Computed values

With HSE, we obtain for a (110) film of HgSe (about 9 Å thick) a calculated direct band gap of 1.278 eV.
As measured, AgCuS (Cmcm) has a volume of 18.00 Å³/atom (diffraction). With PET-OMat-S (machine-learned potential), we obtain for AgCuS [Cmcm, No. 63] an average volume per atom of 18.9 A^3/atom.
With r²SCAN, we obtain for the (10-10) surface of NbMnGe [P-62m] (11.0 Å film) a net magnetic moment μ of 0.75 μ_B/atom.
With GFN1-xTB (tight binding), we obtain for B₆N₃AsP₂ [Cm, No. 8] (remark: doubtful: the cell and its end members may not have kept one structure) a formation energy referenced to the Cm phases of B₂NP and B₂NAs of -0.274 meV atom⁻¹.
Calculations on a sheet of 3R-WS2 [R3m] (3 layers) with GGA-PBE (remark: doubtful) yield a conduction-band effective mass of 0.30 mₑ.
Calculations on a neutral Si vacancy (site 2 of 2) in MoSi2C3 [P3m1] (24-atom cell, from the pure elements) with optB86b-vdW (remark: doubtful: it includes the strain energy of another functional's geometry) yield an E_f of 4.90 eV.
Calculations on a Sn_{Sb} center in ordered In₀.₅Al₀.₅Sb [P-4m2, No. 115] (1/16 substitution) with PET-MAD-S 1.6+D3(BJ) (machine-learned potential) yield a substitutional energy of 0.98 eV.
Calculations on ordered NaBr₀.₇₅Cl₀.₂₅ [Pm-3m, No. 221] with PBEsol+D3(BJ) yield an average volume per atom of 23.8 A^3/atom.
Calculations on the (11-20) surface of Al3PAs2 [P3m1] (4.0 Å film) with HSEsol yield a calculated direct band gap of 2.962 eV.
With optB86b-vdW, we obtain for a Sb_{Se} center in a sheet of ordered InSe₀.₅S₀.₅ (1/8 substitution) (remark: doubtful) an electron affinity χ of 5.69 eV.
With PET-MAD-S 1.6 (machine-learned potential), we obtain for a (111)-oriented surface of Cs₂SnCl₆ [Fm-3m, No. 225] (5.8 Å thick film) a surface formation energy of 0.09 J m⁻².
With PW91, we obtain for CoNi2Si6 [Immm] a DOS near EF (about ±0.4 eV) of 0.171 states/eV per atom.
As measured, Si3N4 (amorphous) has a band gap of 5.0 eV (298 K). Calculations on willemite-II Si₃N₄ with PBE0 yield a calculated largest energy gap near the Fermi level of 6.269 eV and a calculated occupied-unoccupied gap of 6.269 eV.
With GGA-PBE, we obtain for a neutral Va_{Ti} center in VTiSi₂ [Pmmm, No. 47] (periodic cell with 32 atoms) a mean outward displacement of first-shell atoms from the defect site of -0.079 Å and a largest host-atom relaxation distance of 0.130 Å.
Experiment gives bulk MgCl2 (R-3m) a band gap of 9.2 eV. With r²SCAN, we obtain for an isolated sheet of β-MgCl₂ [P-3m1, No. 164] (layer count 3) a calculated direct band gap of 6.469 eV.
With PET-MAD-S 1.6 (machine-learned potential), we obtain for a (001)-oriented surface of Ti₂MoSi₆ [C222, No. 21] (6.5 Å thick film) a surface formation energy of 1.96 J m⁻².